DFT results

1. rhombohedral GeSb₂Se₄ (R3m, rhombohedral): LDA mean atomic volume 24.4 Å³ per atom
2. monoclinic ZrVTi₂Ge₂Si₆ (C2, monoclinic): r²SCAN (remark: doubtful: the average over energy may be far from the value at the Fermi level itself, and can even change the other way) density of states N(E) averaged over approximately E_F ± 0.4 eV 0.291 states/eV per atom
3. trigonal ordered Cd₀.₅Zn₀.₅Te (P3m1, trigonal): PET-OMAD-S+D3(BJ) (machine-learned potential) isotropic shear modulus μ (Hill approximation) 17.81 GPa, Hill Young's modulus E_H 47.64 GPa, elastic tensor component C11 71.47 GPa, elastic tensor component C12 39.98 GPa, elastic tensor component C13 30.58 GPa, elastic tensor component C33 94.91 GPa
4. rhombohedral ScInO₃ (R32, rhombohedral), uniaxial strain ε = +1.6% along [11-20]: PBEsol theoretical minimum direct band gap 2.997 eV
5. hexagonal InTaSe₄ (P-6m2, hexagonal), at 2 gigapascals: r2SCAN+D3(BJ) volume strain ε_V -5.051 %
6. trigonal InGaAlSb₃ (P3m1, trigonal), uniaxial strain ε = -2% along [1-100]: PBEsol mean atomic volume 30.5 Å³ per atom
7. monoclinic ordered InP₀.₆Sb₀.₄ (Cm, monoclinic): MACE-MPA-0 (machine-learned potential) (remark: without LO-TO splitting) maximum zone-center phonon frequency (no LO-TO splitting) 309 cm⁻¹
8. cubic W₆PtAl (Pm-3, cubic): PBE (remark: doubtful: it includes the strain energy of another functional's geometry) heat of formation -0.04 eV per atom
9. wurtzite InP: GW (G₀W₀@PBE) theoretical minimum direct band gap 1.057 eV [experiment: InP (P63mc): band gap = 1.42 eV (nanostructure, 300 K, photoluminescence)]
10. Sn3Ge5 (P-43m): GFN1-xTB (tight binding) mean atomic volume 27.1 Å³ per atom
11. orthorhombic BePbCTe (I2₁2₁2₁, orthorhombic): PET-MAD-S 1.6 (machine-learned potential) (remark: without LO-TO splitting) maximum zone-center phonon frequency (no LO-TO splitting) 1053 cm⁻¹
12. tetragonal Ti₂CO₂ (I-4m2, tetragonal): MACE-MPA-0 (machine-learned potential) mean atomic volume 15.5 Å³ per atom
13. ZrMoSe2Te2 (Pm), on the lattice of TiMoSe2Te2: LDA density of states N(E) averaged over approximately E_F ± 0.4 eV 0.630 states/eV per atom
14. SbAl2P3 (P3m1): MACE-MPA-0 (machine-learned potential) lowest optical phonon frequency at Γ (imaginary shown as negative) 28.61 cm⁻¹
15. tetragonal ordered In₀.₄Ga₀.₆Sb (I-4m2, tetragonal), +2.4% (001) biaxial strain: PET-OMat-S+D3(BJ) (machine-learned potential) E_strained − E_unstrained 6.166 meV/atom, average in-plane normal stress (+ tensile, − compressive) 1.311 GPa
16. Pt₃SeS₅, 2D sheet: RPBE (remark: doubtful) ionisation energy 6.10 eV
17. tetragonal InNbO₄ (P-4m2, tetragonal): MACE-MPA-0 (machine-learned potential) mean atomic volume 11.7 Å³ per atom [experiment: InNbO4 (P2/c): volume = 11.96 Å³/atom (diffraction)]
18. orthorhombic Ti₂NbVO₈ (Pmmm, orthorhombic), -2% (100) biaxial strain: PBEsol density of states N(E) averaged over approximately E_F ± 0.4 eV 0.432 states/eV per atom, spin polarization ratio near the Fermi energy 63.52 %, largest local magnetic moment (spin contribution) 1.264 μ_B, E_strained − E_unstrained 10.75 meV/atom, average in-plane normal stress (+ tensile, − compressive) -7.704 GPa
19. NbTa5IrPt (Pmm2), -1% biaxial strain in the (100) plane: PBE mean atomic volume 17.1 Å³ per atom
20. orthorhombic W₃MoGeSi₇ (Pmm2, orthorhombic), shear strain of +1.5% between the [001] and [010] directions: PBEsol theoretical band gap 0.00 eV
21. willemite-II Si3N4 (I-43d): PET-OMat-S (machine-learned potential) bulk modulus 251 GPa [experiment: Si3N4 (P63/m): bulk modulus = 259 GPa (single crystal, from elastic constants measured by Brillouin scattering)]
22. tetragonal ordered Hf₀.₂₅Zr₀.₇₅S₂ (P4/mmm, tetragonal): MACE-MPA-0 (machine-learned potential) isotropic shear modulus μ (Hill approximation) 10.49 GPa, Hill Young's modulus E_H 30.45 GPa, elastic tensor component C11 119.5 GPa, elastic tensor component C12 118.7 GPa, elastic tensor component C13 70.83 GPa, elastic tensor component C33 168.3 GPa
23. MgSnZn2O4 (P-42m), +1.6% uniaxial strain along [001], other dimensions held: HSE06@PBE (remark: doubtful: the step to a band edge, which was taken from another method's bands, may not hold here) theoretical band gap 1.48 eV
24. trigonal ordered Mg₀.₅Cd₀.₅ (P3m1, trigonal): PBE (remark: doubtful: the k-mesh, or the interpolation on it, may be too coarse) density of states N(E) averaged over approximately E_F ± 0.2 eV 0.398 states/eV per atom